{"compound": "Ru3Ni", "space_group": "No. 25", "system": "(001) in-plane biaxial strain of -1.5%", "method": "DFT-r2SCAN", "N(E) within ~0.2 eV of EF [states/eV per atom]": 0.990, "mean Fermi speed [10⁵ m/s]": 3.524, "strain-induced change in total energy [meV per atom]": 11.16, "half-trace of the in-plane stress tensor (compression negative) [GPa]": -8.989}
{"compound": "MnCo2Pt5Ni2", "space_group": "P2/m", "method": "DFT-HSE06", "remark": "doubtful: the cell isn't fully relaxed", "calculated bandgap [eV]": 0.00}
{"compound": "Co3Al2B2", "space_group": "No. 65", "method": "DFT-r2SCAN", "atomic volume [Å³/atom]": 9.6}
{"compound": "InRuGa", "space_group": "No. 63", "method": "PET-OMat-S (machine-learned potential)", "lowest optical phonon frequency at Γ (imaginary shown as negative) [cm⁻¹]": 74.50}
{"compound": "MnCu5", "space_group": "No. 65", "method": "MACE-MPA-0 (machine-learned potential)", "atomic volume [Å³/atom]": 12.5}
{"compound": "GdBi2O4Cl", "space_group": "No. 123", "system": "(001) in-plane biaxial strain of -1%", "method": "DFT-PBEsol", "a-axis length [Å]": 3.829, "c-axis length [Å]": 8.941, "crystallographic density Dx [g cm⁻³]": 8.548, "mean nearest-neighbour distance [Å]": 2.378, "shortest Bi nearest-neighbour distance [Å]": 2.219, "maximum first-shell bond length around bismuth [Å]": 2.219, "measured": "unstrained GdBi2O4Cl (P4/mmm): a = 3.876, c = 8.922 Å (powder, diffraction)"}
{"compound": "Ir8Fe", "space_group": "I4/mmm", "method": "v2-sregTM", "N(E) within ~0.2 eV of EF [states/eV per atom]": 0.953, "spin polarization near EF [%]": 11.31, "largest atomic spin magnetic moment [μB]": 2.575}
{"compound": "Ga6NP4As", "space_group": "No. 156", "system": "at a pressure of 2.5 GPa", "method": "optPBE-vdW", "calculated bandgap [eV]": 0.00}
{"compound": "WMoIr2Ru4", "space_group": "Amm2", "system": "on the lattice of WMoIr2Co4", "method": "HSEsol", "calculated bandgap [eV]": 0.00}
{"compound": "chalcostibite CuSbS2", "space_group": "No. 62", "system": "uniaxial strain ε = -1.2% along [010]", "method": "DFT-HSE06", "calculated bandgap [eV]": 1.79, "measured": "unstrained CuSbS2 (Pnma): band gap = 1.5 eV (approximate)"}
{"compound": "Sr3Sc2O6", "space_group": "No. 139", "method": "WC", "hole eff. mass (directional harmonic avg.) [m_e]": 1.246}
{"compound": "TiAu4", "space_group": "No. 62", "system": "+1.5% (001) biaxial strain, out-of-plane dimension fixed", "method": "DFT-r2SCAN", "mean nearest-neighbour distance [Å]": 2.789, "shortest Au nearest-neighbour distance [Å]": 2.774, "maximum first-shell bond length around gold [Å]": 3.031}
{"compound": "MoAl2", "space_group": "No. 139", "method": "PET-OMat-S (machine-learned potential)", "lowest optical phonon frequency at Γ (imaginary shown as negative) [cm⁻¹]": 242.5}
{"compound": "Pd3CuSn2Sb6", "space_group": "No. 148", "method": "MACE-MPA-0 (machine-learned potential)", "remark": "without LO-TO splitting", "highest-frequency Γ mode without LO–TO splitting [cm⁻¹]": 175}
{"compound": "Ru3ZnSi2", "space_group": "No. 123", "system": "at a pressure of 12 GPa", "method": "DFT (LDA)", "N(E) within ~0.2 eV of EF [states/eV per atom]": 0.604}
{"compound": "NiPtF6", "space_group": "No. 148", "method": "SevenNet-0 (machine-learned potential)", "atomic volume [Å³/atom]": 12.9, "measured": "volume = 12.00 Å³/atom (diffraction)"}